crystal & space group & case & experiment & theory & remark & theoretical band gap [eV] \\
\hline
La2PtO4 & I4/mmm & - & - & GGA-PBE & - & 0.0 \\
SnSi2Ge3(010) slab & Imm2 & 6.0 Å thick hydrogen-passivated film & - & LDA & - & 0.9 \\
InGa2SbAs2(11-20) slab & P3m1 & slab thickness = 10.7 Å & - & PBE+D3 & - & 0.7 \\
3R-MoS2 & - & two-dimensional crystal, 4 layers thick & - & PBE+D3(BJ) & - & 0.9 \\
2H-WTe2 & - & two-dimensional crystal, 2 layers thick & WTe2 (1T' monolayer, Pmn21): band gap 0.06 eV (monolayer, film, doped, ARPES) & revPBE & - & 1.0 \\
SnGeO4 & Cmmm & - & - & HSE06@PBE & - & 2.8 \\
Nb2WCN2 & Amm2 & (010) surface, 7.3 Å film & - & GGA-PBE & - & 0.0 \\
HfSiSe & P4/nmm & - & - & HSEsol & - & 0.0 \\
hcp Re(11-20) slab & - & slab thickness = 9.7 Å & bulk Re (P63/mmc): band gap 0 eV (a metal, no gap) & r²SCAN+SOC & - & 0.0 \\
RuCo2 & P-3m1 & - & - & GGA-PBEsol & not the ground state & 0.0 \\
NaLiNb2O6 & R3 & - & - & r²SCAN & - & 3.7 \\
WMoS4 & Pmmn & two-dimensional crystal, 1-layer-thick film & WMoS4 (alloy, P63/mmc): band gap 2.2 eV (1 layer, 300 K, scanning tunnelling spectroscopy) & HSE06@PBE & - & 2.4 \\